{"formula": "RuBiSe", "sg": "P21/c, no. 14", "xc": "r²SCAN", "bulk modulus [GPa]": 118}
{"formula": "Ti2CSb", "sg": "R-3m, no. 166", "xc": "PET-OMat-S (machine-learned potential)", "elastic constant C44 [GPa]": 38.59, "Poisson's ratio (Hill average)": 0.324, "longitudinal speed of sound in a polycrystal [km/s]": 5.543, "transverse speed of sound in a polycrystal [km/s]": 2.832, "elastic Debye temperature [K]": 380.0}
{"formula": "LaAg2Al2", "sg": "I4/mmm, no. 139", "case": "+3% [110] uniaxial strain, lateral dimensions fixed", "xc": "PBEsol", "density of states within about 0.2 eV of the Fermi level [states/eV per atom]": 0.624, "energy relative to the unstrained cell [meV/atom]": 6.206, "uniaxial stress, positive in tension [GPa]": 3.087}
{"formula": "Co2MnIn", "sg": "Fm-3m", "xc": "HSE06", "remark": "doubtful", "bulk modulus [GPa]": 88}
{"formula": "ErGeS", "sg": "P4/nmm, no. 129", "xc": "PBEsol", "net magnetic moment [μB per atom]": 0.88}
{"formula": "Ga2NP", "sg": "P3m1, no. 156", "case": "(10-10) biaxial strain, ε = -1.2%", "xc": "OFR2", "remark": "doubtful: the average over energy may be far from the value at the Fermi level itself, and can even change the other way", "density of states within about 0.2 eV of the Fermi level [states/eV per atom]": 0.070}
{"formula": "Cu2MgTiS2Se2", "sg": "Fmm2", "xc": "r2SCAN+rVV10", "volume [Å³ per atom]": 20.9}
{"formula": "Sc4PN3", "sg": "Pm-3m, no. 221", "xc": "r²SCAN", "calculated band gap [eV]": 0.00}
{"formula": "B1 titanium(IV) carbide", "case": "+0.75% [001] uniaxial strain", "xc": "AM05", "resistivity times mean free path, ρλ (in the basal plane) [10⁻¹⁶ Ω m²]": 23.95, "resistivity times mean free path, ρλ (along c) [10⁻¹⁶ Ω m²]": 23.68, "energy relative to the unstrained cell [meV/atom]": 0.802, "uniaxial stress, positive in tension [GPa]": 3.600}
{"formula": "MgInCu", "sg": "P4/nmm, no. 129", "xc": "r²SCAN", "formation energy [eV per atom]": -0.04}
{"formula": "α-SnS", "sg": "Pnma", "case": "+2% uniaxial strain along [001]", "xc": "r²SCAN", "longest distance from S to its first shell of neighbours [Å]": 2.641, "mean transverse strain [%]": -0.594}
{"formula": "SnVAsO6", "sg": "P312, no. 149", "xc": "PBEsol", "remark": "not the ground state", "density of states within about 0.2 eV of the Fermi level [states/eV per atom]": 0.428, "spin polarisation near the Fermi level [%]": 79.15, "largest spin moment on one atom [μB]": 1.219}
{"formula": "CaPdP2O6", "sg": "R3, no. 146", "xc": "WC", "formation energy [eV per atom]": -1.85}
{"formula": "antiperovskite Ti3InN", "case": "+4.5% [001] uniaxial strain", "xc": "SG4", "remark": "doubtful", "energy relative to the unstrained cell [meV/atom]": 3.471}
{"formula": "RbGeSbI6", "sg": "P312, no. 149", "xc": "SevenNet-0 (machine-learned potential)", "lowest optical phonon at the zone centre (negative if imaginary) [cm⁻¹]": 20.17}
{"formula": "CsCdP", "sg": "P63/mmc", "xc": "PBEsol+D3(BJ)", "mean electron effective mass [electron masses]": 0.06}
{"formula": "AlB2N3", "sg": "Cm, no. 8", "case": "at a pressure of 5 GPa", "xc": "r2SCAN+rVV10", "lattice constant a [Å]": 5.637, "lattice constant b [Å]": 2.618, "lattice constant c [Å]": 6.934, "density [g/cm³]": 2.999, "mean distance to the nearest neighbour [Å]": 1.528, "shortest distance from B to its first shell of neighbours [Å]": 1.467}
{"formula": "Mg2Hg2S3Se", "sg": "R3m, no. 160", "case": "(11-20) biaxial strain, ε = -3%", "xc": "PBEsol", "lowest optical phonon at the zone centre (negative if imaginary) [cm⁻¹]": 17.43}
{"formula": "WHfTiO6", "sg": "P312, no. 149", "xc": "PBEsol", "lattice constant a [Å]": 5.107, "lattice constant c [Å]": 4.395, "density [g/cm³]": 8.467, "mean distance to the nearest neighbour [Å]": 1.998}
{"formula": "scheelite-type LuVO4", "sg": "I41/a", "xc": "PBEsol", "volume [Å³ per atom]": 11.2, "observed": "LuVO4 (I41/amd): volume 12.80 Å³/atom (298 K, diffraction)"}
{"formula": "Ag2CdGeSe3Te", "sg": "Cm, no. 8", "xc": "LDA", "formation energy [eV per atom]": -0.19}
{"formula": "SrLiSi", "sg": "P63/mmc, no. 194", "xc": "PBEsol", "formation energy [eV per atom]": -0.23}
{"formula": "TiSiC2", "sg": "P-4m2, no. 115", "case": "at a pressure of 10 GPa", "xc": "PBEsol", "calculated band gap [eV]": 0.34}
{"formula": "Sn5CdS6", "sg": "C2/m", "xc": "HSE06", "formation energy [eV per atom]": -0.39}